{"formula": "CoPdO2 (palladium cobaltate)", "sg": "R-3m, No. 166", "case": "fixed RhPdO2 cell", "xc": "HSE", "DOS near E_F (about ±0.2 eV) [states/eV per atom]": 0.097}
{"formula": "W2ZnCaO8", "sg": "I-4, No. 82", "xc": "AM05", "calculated band gap [eV]": 2.69}
{"formula": "RuNb5", "sg": "P4/mmm, No. 123", "xc": "PET-MAD-S 1.6 (machine-learned potential)", "atomic volume [A^3/atom]": 17.3}
{"formula": "AlAgRu4Mo2", "sg": "R-3m, No. 166", "case": "fixed Mo2Ru4CuAl cell", "xc": "r²SCAN", "DOS near E_F (about ±0.2 eV) [states/eV per atom]": 0.287}
{"formula": "WMo2S2Se4", "sg": "Cm", "xc": "r2SCAN+D3(BJ)", "remark": "doubtful", "electron effective mass m* [mₑ]": 0.64}
{"formula": "VTiO4", "sg": "Pnc2, No. 30", "xc": "HSE", "E_form [eV atom⁻¹]": -2.86}
{"formula": "BNbO4", "sg": "F-43m, No. 216", "case": "(001) biaxial strain, ε = -1%", "xc": "r²SCAN", "calculated band gap [eV]": 4.93}
{"formula": "zincblende indium(III) phosphide", "case": "+2% biaxial strain in (110), no Poisson relaxation", "xc": "r²SCAN", "remark": "without LO-TO splitting", "highest optical phonon frequency at Γ [1/cm]": 283, "expt.": "unstrained InP (zinc blende (B3), F-43m): highest zone-centre phonon = 306.9 cm⁻¹ (confocal micro-Raman)"}
{"formula": "δ-tungsten mononitride", "xc": "PET-OMAD-S (machine-learned potential)", "Voigt–Reuss–Hill shear modulus [GPa]": 116.8, "modulus of elasticity (Hill average) [GPa]": 316.2, "elastic stiffness constant C11 [GPa]": 554.1, "elastic stiffness constant C12 [GPa]": 214.3, "elastic stiffness constant C13 [GPa]": 286.3, "elastic stiffness constant C33 [GPa]": 571.1, "expt.": "WN (phase not stated): Young's modulus = 390 GPa (single crystal)"}
{"formula": "InB3N4", "sg": "Pm, No. 6", "xc": "PET-MAD-S 1.6 (machine-learned potential)", "remark": "without LO-TO splitting", "highest optical phonon frequency at Γ [1/cm]": 1275}
{"formula": "Y3CuN2S2", "sg": "P-4m2, No. 115", "xc": "GGA-PBEsol", "remark": "without LO-TO splitting", "highest optical phonon frequency at Γ [1/cm]": 507}
{"formula": "PtIr2Ti3", "sg": "P4/mmm, No. 123", "case": "+2.4% biaxial strain in (001), no Poisson relaxation", "xc": "HSE", "DOS near E_F (about ±0.2 eV) [states/eV per atom]": 0.760, "total energy per atom referenced to zero strain [meV atom⁻¹]": 27.59, "average in-plane normal stress (+ tensile, − compressive) [GPa]": 11.36}
{"formula": "NiMnSi4", "sg": "P4/mmm, No. 123", "xc": "r2SCAN+SOC", "DOS near E_F (about ±0.2 eV) [states/eV per atom]": 0.451}
{"formula": "InNaS2", "sg": "R-3m, No. 166", "case": "fixed NaInSe2 cell", "xc": "vdW-DF2", "calculated min. direct gap [eV]": 0.834}
{"formula": "B27 titanium monosilicide", "case": "(001) biaxial strain, ε = +1%", "xc": "r²SCAN", "DOS near E_F (about ±0.2 eV) [states/eV per atom]": 0.277, "total energy per atom referenced to zero strain [meV atom⁻¹]": 2.955, "average in-plane normal stress (+ tensile, − compressive) [GPa]": 3.197}
{"formula": "Ba6SrCa2Zn3", "sg": "Cmm2", "case": "+3% biaxial strain in the (001) plane", "xc": "GGA-PBEsol", "remark": "without LO-TO splitting", "highest optical phonon frequency at Γ [1/cm]": 143}
{"formula": "Pb5Mg2Se2Te5", "sg": "R3m, No. 160", "xc": "mBEEF", "remark": "doubtful: the gap is so narrow that the bands may be inverted", "electron effective mass m* [mₑ]": 0.66}
{"formula": "V2ZrBaO8", "sg": "P-3m1, No. 164", "xc": "PET-OMat-S (machine-learned potential)", "atomic volume [A^3/atom]": 17.5}
{"formula": "AgCoLaSi2", "sg": "F222, No. 22", "xc": "mBEEF", "DOS near E_F (about ±0.4 eV) [states/eV per atom]": 0.320, "spin polarisation in the vicinity of the Fermi level [%]": -2.59, "highest spin moment of any atom [μ_B]": 1.700}
{"formula": "CdHe2TiF6", "sg": "Fm-3m, No. 225", "xc": "HSE", "E_form [eV atom⁻¹]": -2.52}
{"formula": "ordered ZnS0.25Se0.75", "sg": "P-4m2, No. 115", "xc": "DSH", "calculated band gap [eV]": 3.14}
{"formula": "VNb7", "sg": "I4/mmm, No. 139", "xc": "DFT-LDA", "DOS near E_F (about ±0.2 eV) [states/eV per atom]": 1.546}
{"formula": "ZnCaSi", "sg": "P6_3/mmc, No. 194", "xc": "HISS", "DOS near E_F (about ±0.2 eV) [states/eV per atom]": 0.078}
{"formula": "Ga5AgS4Se4", "sg": "P-42m, No. 111", "xc": "PBEsol+D3", "calculated band gap [eV]": 0.47}